DFT results

Q: What does PBEsol give for face-centered cubic metallic lithium (remark: doubtful: the k-mesh, or the interpolation on it, may be too coarse)?
A: The volume is 20.2 Å³/atom.
In the lab, it shows a volume of 21.35 Å³/atom (diffraction).